HSE06@PBE gives NbTaK₂O₆ (space group P4/mmm) (+2.4% shear strain between [100] and [001]) a calculated minimum direct band gap of 3.841 eV.
SevenNet-0 (machine-learned potential) gives zincblende cadmium(II) telluride (space group F-43m) (-2% biaxial strain in the (001) plane) (remark: without LO-TO splitting) a top zone-centre optical mode of 132 cm⁻¹. In the lab, unstrained CdTe (F-43m) shows a highest zone-centre phonon of 141 cm⁻¹ (Raman scattering).
PET-OMat-S (machine-learned potential) predicts that In5BP6 (space group Cm) has an enthalpy of formation of -0.14 eV per atom.
PBEsol predicts that AlInGa₃N₅ (space group Cm) has a calculated minimum direct band gap of 1.415 eV.
PBE gives GeSb2Te4 (space group R3m) (remark: doubtful: it includes the strain energy of another functional's geometry) an enthalpy of formation of -0.12 eV per atom. In experiments on GeSb2Te4 (layered tetradymite-like, R-3m), the formation enthalpy is -79.14 kJ/mol, or -0.1172 eV/atom (298 K, silver-saturated, extrapolated from 455-505 K, EMF of galvanic cells).
LDA predicts that sphalerite (zinc monosulfide) (remark: doubtful: it includes the strain energy of another functional's geometry) has an enthalpy of formation of -0.87 eV per atom. Experiment gives it a formation enthalpy of -206 kJ/mol (298 K, thermochemical tables).
PET-OMat-S (machine-learned potential) gives MoP (space group P-6m2) (+3.6% uniaxial strain along [11-20]) an E_strain of 14.18 meV atom⁻¹ and a uniaxial stress σ (positive in tension) of 8.463 GPa.
BLYP gives Ti₂CO₂ (space group I-4m2) (at 8 GPa) (remark: without LO-TO splitting) a top zone-centre optical mode of 725 cm⁻¹.
PET-OMat-S (machine-learned potential) predicts that Ge₃Si₃N₈ (space group R-3m) has an enthalpy of formation of -0.43 eV per atom.
r²SCAN gives rutile titanium(IV) oxide (space group P4₂/mnm) (+2% uniaxial strain along [001]) a lowest optical-branch frequency at the BZ center (negative for an imaginary mode) of 109.3 cm⁻¹.
LDA predicts that an atomically thin sheet of Au₂Te₂Se (remark: doubtful) has a mean density of states in a window of roughly ±0.2 eV centred on EF of 0.513 states/eV per atom.
PBEsol gives Ga₄PAs₃ (space group P-4m2) a mass per unit volume of 5.045 g/cm^3, a mean distance to the closest neighbouring atom of 2.419 Å, a unit cell dimension a of 3.964 Å, a lattice parameter c of 11.20 Å and an average distance from the Ga site to its 4 nearest neighbors of 2.427 Å.